Ca₃Ir₄Ge₄ (I-43m)
functional: DFT (r2SCAN)
minimum Grüneisen parameter of zone-center modes above 50 cm⁻¹: 0.33
mode Grüneisen parameter of the highest-frequency zone-center phonon: 2.40
dω/dP of the highest-frequency Γ-point mode: 5.58 cm⁻¹ per GPa
highest Γ-point phonon frequency without LO–TO splitting: 306 cm⁻¹
pressure derivative of the highest Raman-active phonon frequency: 5.58 cm⁻¹ per GPa
bulk modulus from hydrostatic compression: 132 GPa

SmPtGe (Pnma)
functional: DFT (r2SCAN)
minimum Grüneisen parameter of zone-center modes above 50 cm⁻¹: 0.77
mode Grüneisen parameter of the highest-frequency zone-center phonon: 1.55
dω/dP of the highest-frequency Γ-point mode: 2.81 cm⁻¹ per GPa
highest Γ-point phonon frequency without LO–TO splitting: 220 cm⁻¹
pressure derivative of the highest Raman-active phonon frequency: 2.81 cm⁻¹ per GPa
bulk modulus from hydrostatic compression: 121 GPa

Sm3Co2Ge4 (C2/m)
functional: DFT (r2SCAN)
minimum Grüneisen parameter of zone-center modes above 50 cm⁻¹: 0.85
mode Grüneisen parameter of the highest-frequency zone-center phonon: 1.69
dω/dP of the highest-frequency Γ-point mode: 4.96 cm⁻¹ per GPa
highest Γ-point phonon frequency without LO–TO splitting: 269 cm⁻¹
pressure derivative of the highest Raman-active phonon frequency: 4.96 cm⁻¹ per GPa
bulk modulus from hydrostatic compression: 91 GPa

Zr₄Co₄Ge₇ (I4/mmm)
functional: DFT (r2SCAN)
minimum Grüneisen parameter of zone-center modes above 50 cm⁻¹: 0.96
mode Grüneisen parameter of the highest-frequency zone-center phonon: 2.15
dω/dP of the highest-frequency Γ-point mode: 4.07 cm⁻¹ per GPa
highest Γ-point phonon frequency without LO–TO splitting: 297 cm⁻¹
pressure derivative of the highest Raman-active phonon frequency: 2.65 cm⁻¹ per GPa
bulk modulus from hydrostatic compression: 157 GPa

delafossite copper aluminum oxide (R-3m)
functional: DFT (r2SCAN)
minimum Grüneisen parameter of zone-center modes above 50 cm⁻¹: -0.45
mode Grüneisen parameter of the highest-frequency zone-center phonon: 1.09
dω/dP of the highest-frequency Γ-point mode: 4.62 cm⁻¹ per GPa
highest Γ-point phonon frequency without LO–TO splitting: 773 cm⁻¹
pressure shift rate dν/dP of the highest-wavenumber Raman band: 4.62 cm⁻¹ per GPa
bulk modulus from hydrostatic compression: 182 GPa
lab value: highest zone-centre phonon 767.2 cm⁻¹ (rhombohedral delafossite, Raman spectroscopy)

rubidium difluorophosphate (RbPO₂F₂) (Pnma)
functional: DFT (r2SCAN)
minimum Grüneisen parameter of zone-center modes above 50 cm⁻¹: -0.04
mode Grüneisen parameter of the highest-frequency zone-center phonon: 0.10
dω/dP of the highest-frequency Γ-point mode: 7.79 cm⁻¹ per GPa
highest Γ-point phonon frequency without LO–TO splitting: 1326 cm⁻¹
pressure shift rate dν/dP of the highest-wavenumber Raman band: 7.79 cm⁻¹ per GPa
bulk modulus from hydrostatic compression: 17 GPa

CuCd₂InS₄ (I-42m)
functional: r2SCAN+rVV10
minimum Grüneisen parameter of zone-center modes above 50 cm⁻¹: -2.05
mode Grüneisen parameter of the highest-frequency zone-center phonon: 1.25
pressure derivative of the highest Raman-active phonon frequency: 5.60 cm⁻¹ per GPa
dω/dP of the highest-frequency Γ-point mode: 5.60 cm⁻¹ per GPa
highest Γ-point phonon frequency without LO–TO splitting: 311 cm⁻¹
bulk modulus from hydrostatic compression: 69 GPa

Er₂ZnGe₃ (Pnma)
functional: DFT (r2SCAN)
minimum Grüneisen parameter of zone-center modes above 50 cm⁻¹: 1.11
mode Grüneisen parameter of the highest-frequency zone-center phonon: 1.30
dω/dP of the highest-frequency Γ-point mode: 3.92 cm⁻¹ per GPa
highest Γ-point phonon frequency without LO–TO splitting: 249 cm⁻¹
pressure derivative of the highest Raman-active phonon frequency: 3.92 cm⁻¹ per GPa
bulk modulus from hydrostatic compression: 83 GPa